With DFT (PBEsol), we obtain for rocksalt cesium fluoride ((001) in-plane biaxial strain of +4.5%) a lowest optical phonon frequency at Γ (imaginary shown as negative) of 59.50 1/cm, an average ε_∞ of 2.329, a polarization-averaged long-wavelength refractive index of 1.526 and an extraordinary minus ordinary refractive index of 0.020. Measurements on unstrained CsF (Fm-3m) find an electronic permittivity of 2.16 (293 K). Measurements on unstrained CsF (cubic, Fm-3m) find a refractive index of 1.506 (single crystal, at 300 nm, 298 K).
Calculations on SnSiO4 in Pc with DFT-LDA yield a lowest optical phonon frequency at Γ (imaginary shown as negative) of 50.26 1/cm, an average ε_∞ of 2.993 and a polarization-averaged long-wavelength refractive index of 1.730.
With GFN1-xTB (tight binding), we obtain for Ge3Si in P-3m1, No. 164 a lowest optical phonon frequency at Γ (imaginary shown as negative) of 46.87 1/cm.
Calculations on WS2 in P63/mmc (on the lattice of WSe2) with rev-vdW-DF2 yield a lowest optical phonon frequency at Γ (imaginary shown as negative) of 13.82 1/cm.
With GFN1-xTB (tight binding), we obtain for boron arsenide in P63/mmc, No. 194 ((0001) in-plane biaxial strain of +3%) a lowest optical phonon frequency at Γ (imaginary shown as negative) of -164.7 1/cm.
Calculations on BaCaSn2O6 in P4/mmm with DFT (PBE) yield a lowest optical phonon frequency at Γ (imaginary shown as negative) of -151.8 1/cm.
Calculations on aluminum tantalate in C2/m, No. 12 with DFT (PBEsol) yield a lowest optical phonon frequency at Γ (imaginary shown as negative) of 93.67 1/cm, an average ε_∞ of 3.931 and a polarization-averaged long-wavelength refractive index of 1.983.
With PET-OMat-S (machine-learned potential), we obtain for Pt3Ga2Sb2 in C2/m, No. 12 a lowest optical phonon frequency at Γ (imaginary shown as negative) of 42.49 1/cm.
With DFT-LDA, we obtain for antimony(III) telluride in R-3m, No. 166 ((0001) in-plane biaxial strain of +1.5%) a lowest optical phonon frequency at Γ (imaginary shown as negative) of 52.58 1/cm.
Calculations on Li2Ag3 in I4/mmm with DFT (PBEsol) yield a lowest optical phonon frequency at Γ (imaginary shown as negative) of 78.73 1/cm.
With MACE-MPA-0+D3(BJ) (machine-learned potential), we obtain for InGa3Se2S2 in P3m1, No. 156 (under uniaxial strain of -3% in the [1-100] direction) a lowest optical phonon frequency at Γ (imaginary shown as negative) of 22.94 1/cm.
Calculations on rocksalt scandium nitride in Fm-3m, No. 225 ((001) in-plane biaxial strain of +1.6%) with DFT (PBEsol) yield a lowest optical phonon frequency at Γ (imaginary shown as negative) of 250.1 1/cm.
With DFT (PBEsol), we obtain for Hf2Ag in I4/mmm, No. 139 ((001) in-plane biaxial strain of +1.5%) a lowest optical phonon frequency at Γ (imaginary shown as negative) of 109.7 1/cm.
With GFN1-xTB (tight binding), we obtain for SiC7 in P-43m (+0.8% biaxial strain in the (001) plane) a lowest optical phonon frequency at Γ (imaginary shown as negative) of 493.1 1/cm.
With PET-MAD-S 1.6 (machine-learned potential), we obtain for BaHfAsBi in R3m, No. 160 a lowest optical phonon frequency at Γ (imaginary shown as negative) of 79.97 1/cm.
With revPBE, we obtain for WReO6 in P4/mmm, No. 123 a lowest optical phonon frequency at Γ (imaginary shown as negative) of 30.34 1/cm.
With PET-OMat-S (machine-learned potential), we obtain for PtPdSi2 in P21/m, No. 11 a lowest optical phonon frequency at Γ (imaginary shown as negative) of 44.73 1/cm.
Calculations on BaPbTi2O6 in Amm2 with MACE-MPA-0+D3(BJ) (machine-learned potential) yield a lowest optical phonon frequency at Γ (imaginary shown as negative) of 34.08 1/cm.
Calculations on Ta2NbWS8 in P-1, No. 2 with PET-MAD-S 1.6 (machine-learned potential) yield a lowest optical phonon frequency at Γ (imaginary shown as negative) of -123.7 1/cm.
Calculations on CoAg in P63/mmc with PET-OMat-S (machine-learned potential) yield a lowest optical phonon frequency at Γ (imaginary shown as negative) of 52.62 1/cm.
Calculations on SnZnSe2 in P4mm, No. 99 with vdW-DF-cx yield a lowest optical phonon frequency at Γ (imaginary shown as negative) of 40.89 1/cm.
Calculations on PtCu2Al2 in R3m, No. 160 with SevenNet-l3i5 (machine-learned potential) yield a lowest optical phonon frequency at Γ (imaginary shown as negative) of 74.47 1/cm.
With PBE+D4, we obtain for KLiSe in P4/nmm, No. 129 (under uniaxial strain of +1.6% in the [100] direction) a lowest optical phonon frequency at Γ (imaginary shown as negative) of 90.67 1/cm, an average ε_∞ of 4.046 and a polarization-averaged long-wavelength refractive index of 2.012.
With revPBE+D3, we obtain for trigonal Se in P3221 (-0.75% uniaxial strain along [11-20]) a lowest optical phonon frequency at Γ (imaginary shown as negative) of 108.9 1/cm.